DFT results

compound, symmetry, case, functional, calculated smallest direct gap [eV], measured
ScInCd2Al2O8, Pm, -, HSE06+D3(BJ)-ATM, 3.101, -
GeSi2N4, Pm, +0.8% [100] uniaxial strain, GFN1-xTB (tight binding), 3.953, -
MgZn2O3, P3m1, -, HSE06@PBE, 2.993, "MgZn2O3 (alloy, P63mc): band gap 3.99 eV (film, optical transmission)"
Mg2Pb3S4Se, Imm2, "+3% (001) biaxial strain, out-of-plane dimension fixed", rev-vdW-DF2, 1.208, -
Mg2SnSiN4, I-4, biaxially strained by +3% in the (001) plane, PBE0@PBE, 4.187, -
cubic boron nitride, -, +3% [111] uniaxial strain, DFT (LDA), 7.927, "BN (hexagonal (layered), P63/mmc): smallest direct gap 6.42 eV (film, 300 K, photocurrent excitation spectroscopy)"
sodium niobate (NaNbO3), Amm2, -, PBE0, 5.114, "NaNbO3 (Pbcm): smallest direct gap 4.45 eV (295 K, spectroscopic ellipsometry)"
brucite MgH2O2, P-3m1, -, rev-vdW-DF2, 4.281, -